We ran optB88-vdW on Nb₂LiKO₆ (R3, #146) and found that its V/N is 14.8 A^3/atom.
We ran PBEsol on MnSi2 (I4/mmm) and found that its V/N is 11.5 A^3/atom.
When Ga₂Ge₂TeS (P2/m, #10) is calculated with rev-vdW-DF2, the V/N is 25.5 A^3/atom.
We ran BEEF-vdW on SnNi₆Sc₄Ge₃ (Pm, #6) and found that its V/N is 15.8 A^3/atom.
When Zr₄CaSr₃O₁₂ (Pm, #6) is calculated with PBEsol, the V/N is 13.5 A^3/atom.
When SnPbSSe (P2₁/m, #11) is calculated with r²SCAN, the V/N is 27.5 A^3/atom.
We ran r2SCAN+D3(BJ) on IrFr₃F₆ (Fm3̄m, #225) and found that its V/N is 22.6 A^3/atom.
When Cd2STe (Pmn21) is calculated with Stillinger-Weber (force field), the V/N is 29.1 A^3/atom.
We ran r²SCAN on Sn₃PtBa (Fmm2, #42) and found that its V/N is 27.2 A^3/atom.
When AlGa₄InAs₅N (P3, #143) is calculated with r²SCAN, the V/N is 21.2 A^3/atom.
We ran GFN1-xTB (tight binding) on open-framework Si (Si24) (Cmcm, #63) and found that its V/N is 23.7 A^3/atom. Experimentally, Si (Fd-3m) has a volume of 20.02 Å³/atom (298 K, diffraction).
We ran PBEsol on Na₂O (P4₂/mnm, #136) and found that its V/N is 16.6 A^3/atom. Measurements on Na2O (Fm-3m) find a volume of 14.25 Å³/atom (diffraction).
When Mg2PdIn (P4/mmm) is calculated with PBEsol, the V/N is 18.2 A^3/atom.
When SnVS₄ (P2₁/c, #14) is calculated with PET-OMat-S (machine-learned potential), the V/N is 19.7 A^3/atom.
We ran HSE06 on Cu₂Cr₂SbS₆ (C2/m, #12) and found that its V/N is 21.5 A^3/atom.
When Ru₄Fe₂Ti₃Si₃ (Imm2, #44) is calculated with HISS+SOC, the V/N is 12.4 A^3/atom.